Calculated properties

According to DFT-HSE06, tetragonal perovskite TiBaO3 has a calculated electronic band gap of 3.31 eV. Experimentally, it has a band gap of 3.3 eV (n-type).
According to PBEsol+SOC, Fe6BGe2 (P-62m, hexagonal) has an electronic DOS in a window of about ±0.2 eV centered on the Fermi energy of 0.552 states/eV per atom, a largest on-site spin moment of 2.249 Bohr magnetons and a largest orbital moment magnitude on any atom of 0.055 Bohr magnetons.
At the DFT-PBEsol level, MnPt3Fe4 (C2/m, monoclinic) shows a volume of 13.1 A^3/atom.
At the DFT-r2SCAN level, Hf6N6TeS2 (P-31m, trigonal) (remark: without LO-TO splitting) shows a highest optical phonon frequency at Γ of 684 cm-1.
At the optPBE-vdW level, Pd3Co5 (R3m, rhombohedral) (NSP calculation) (remark: doubtful: it includes the strain energy of another functional's geometry) shows an energy relative to the ferromagnetically initialized state of 326.1 meV per Co atom.
According to DFT-PBEsol, AlGaIn2O6 (Cm, monoclinic) (-0.5% biaxial strain parallel to (010)) has a total energy per atom referenced to zero strain of 0.654 meV/atom and a ⟨σ∥⟩ (tension positive) of -1.498 GPa.
At the DFT-r2SCAN level, PbAlAg2La (P4/mmm, tetragonal) shows a calculated electronic band gap of 0.00 eV.
According to DFT-PBEsol, Au4Sc3 (I4/mmm, tetragonal) has a heat of formation of -0.73 eV per atom.
At the DFT-r2SCAN level, In4AuCo7 (P-6m2, hexagonal) shows a net magnetic moment μ of 0.97 Bohr magnetons per atom.
According to DFT-PBEsol, Au3CuNi8 (P-6m2, hexagonal) (under 3 GPa) has a volumetric change of -1.488 %.
At the PET-OMat-S+D3(BJ) (machine-learned potential) level, Sn2S3Se (P1, triclinic) shows a volume of 23.6 A^3/atom.
At the DFT-HSE06 level, Nb (Pm-3n, cubic) shows a volume of 18.4 A^3/atom. In experiments on Nb (Im-3m), the volume is 17.98 Å³/atom (diffraction).
According to PET-OMat-S (machine-learned potential), Ni3VSe4 (P-42m, tetragonal) has a configurational energy (P-43m ordering taken as zero) of 121.0 meV/atom.
At the DFT-HSE06 level, K2InH5 (P4/mmm) shows a heat of formation of -0.06 eV per atom.
At the r2SCAN+D3(BJ) level, Ga2TeSe (P-3m1, trigonal) (under 2 GPa) shows a calculated electronic band gap of 0.62 eV. Experimentally, GaTe0.5Se0.5 (alloy, monoclinic, C2/m) has a band gap of 1.8 eV (nanostructure, photoluminescence).
According to r2SCAN+D3(BJ), CO2 (Pbcn, orthorhombic) has a conduction-band effective mass of 0.71 m0.
According to rev-vdW-DF2, AuCN (R3m, rhombohedral) has a conduction-band effective mass of 0.45 m0.
At the M11-L level, NiCuAl3 (Imm2) shows a calculated electronic band gap of 0.00 eV.
According to DFT-r2SCAN, MoZr2Mg (P4/mmm, tetragonal) has a heat of formation of -0.02 eV per atom.
At the DFT-PBEsol level, WIn6O12 (R-3, rhombohedral) shows a volume of 12.4 A^3/atom. As measured, it has a volume of 12.19 Å³/atom (diffraction).
According to MS1, Co2Ta2SiGe (Pm, monoclinic) (at the lattice parameters of Ta2Pt2SiGe) has an electronic DOS in a window of about ±0.2 eV centered on the Fermi energy of 0.781 states/eV per atom.
At the DFT-r2SCAN level, Al4Cu2AgIr (P3m1, trigonal) (uniaxial [0001] strain of +1.6%, laterally clamped) shows a mean nearest-neighbour (NN) spacing of 2.542 angstrom, a minimum first-shell distance around Cu of 2.510 angstrom and a maximum first-shell bond length around copper of 3.277 angstrom.
According to TM, TiW2Te6 (P-6m2, hexagonal) (remark: doubtful: it includes the strain energy of another functional's geometry) has a heat of formation of -0.28 eV per atom.
According to PBEsol+SOC, NbTiSr2O6 (C2/m, monoclinic) has an electronic DOS in a window of about ±0.2 eV centered on the Fermi energy of 0.205 states/eV per atom.
According to DFT-HSE06, Cs3RbIr2Cl2Br10 (Pmm2) (at 4 GPa) (remark: doubtful: the run may have ended in a false, metastable or unconverged electronic or spin state) has a net magnetic moment μ of 0.00 Bohr magnetons per atom.
At the DFT-PBEsol level, scheelite-type NaO4I shows a low-frequency dielectric constant of 9.3. Experimentally, it has a static permittivity of 6.3 (scheelite structure, polycrystal, 298 K).
At the DFT-HSE06 level, MnS2 (Fd-3m, cubic) (at the lattice parameters of TiS2) shows a net magnetic moment μ of 1.00 Bohr magnetons per atom.
At the DFT-r2SCAN level, MoMnP2 (P6_3/mmc, hexagonal) shows a volume of 13.8 A^3/atom.
At the DFT-PBEsol level, Nb4Hf3N7 (C2/m, monoclinic) shows a heat of formation of -1.51 eV per atom.
According to DFT-HSE06, V2Co4Si3Ge (Amm2, orthorhombic) has a net magnetic moment μ of 0.61 Bohr magnetons per atom.
At the DFT-PBEsol level, NiMo4 (Fmmm, orthorhombic) shows a volume of 14.4 A^3/atom.
According to DFT-r2SCAN, Ga5Co6Ge (Cmmm, orthorhombic) (FM) (remark: doubtful: it includes the strain energy of another functional's geometry) has a heat of formation of -0.18 eV per atom.